## delafossite PdCoO₂ [R3̄m, rhombohedral], -4.5% [11̄00] uniaxial strain
PBEsol results
a-axis lattice constant: 2.732 Å
c: 17.77 Å
volumetric mass density: 8.306 g/cm3
average distance from each atom to its closest neighbor: 1.891 Å
shortest O–X distance (X in the first shell): 1.859 Å
longest O bond length in the first coordination shell: 1.986 Å
experimental value: unstrained PdCoO2 (delafossite 3R, R-3m): a = 2.831, c = 17.746 Å (hexagonal setting, powder X-ray diffraction)

## Rb₆BiAs [P4/mmm, tetragonal], at 1.5 GPa
PBE results
a-axis lattice constant: 6.032 Å
c: 8.634 Å
volumetric mass density: 4.211 g/cm3
average distance from each atom to its closest neighbor: 3.681 Å
shortest Rb–X distance (X in the first shell): 3.652 Å
longest Rb bond length in the first coordination shell: 4.516 Å

## CsRbSnBr₂Cl₄ [I4̄m2, tetragonal]
PBE results
a-axis lattice constant: 7.665 Å
c: 10.66 Å
volumetric mass density: 3.387 g/cm3
average distance from each atom to its closest neighbor: 2.812 Å
shortest Cl–X distance (X in the first shell): 2.485 Å
longest Cl bond length in the first coordination shell: 2.485 Å

## SrTi₂B₂O₇ [R32, rhombohedral]
PBEsol results
a-axis lattice constant: 5.101 Å
c: 24.96 Å
volumetric mass density: 2.808 g/cm3
average distance from each atom to its closest neighbor: 1.585 Å
shortest Ti–X distance (X in the first shell): 1.812 Å
longest Ti bond length in the first coordination shell: 1.946 Å

## Cr2AlAs [P21], -1.5% biaxial strain in the (100) plane
PBEsol results
a-axis lattice constant: 4.706 Å
cell length b: 4.644 Å
c: 4.679 Å
volumetric mass density: 6.690 g/cm3
average distance from each atom to its closest neighbor: 2.357 Å
shortest Al–X distance (X in the first shell): 2.439 Å

## wurtzite InAs, under biaxial strain of +0.5% in the (112̄0) plane
PBEsol results
a-axis lattice constant: 4.310 Å
c: 7.098 Å
volumetric mass density: 5.545 g/cm3
average distance from each atom to its closest neighbor: 2.639 Å
shortest As–X distance (X in the first shell): 2.639 Å
longest As bond length in the first coordination shell: 2.652 Å
experimental value: unstrained InAs (F-43m): density = 5.66 g/cm³ (given as specific gravity); unstrained InAs (wurtzite, P63mc): a = 4.274 Å

## Ga3Al2As4Sb [R3m], +1.6% biaxial strain in the (0001) plane
PBEsol results
a-axis lattice constant: 4.140 Å
c: 49.57 Å
volumetric mass density: 4.636 g/cm3
average distance from each atom to its closest neighbor: 2.477 Å
shortest Al–X distance (X in the first shell): 2.469 Å
longest Al bond length in the first coordination shell: 2.663 Å

## Ru₂Rh [Cmcm, orthorhombic], under biaxial strain of -3% in the (100) plane
r2SCAN results
a-axis lattice constant: 8.316 Å
cell length b: 4.547 Å
c: 4.158 Å
volumetric mass density: 12.88 g/cm3
average distance from each atom to its closest neighbor: 2.586 Å
shortest Rh–X distance (X in the first shell): 2.593 Å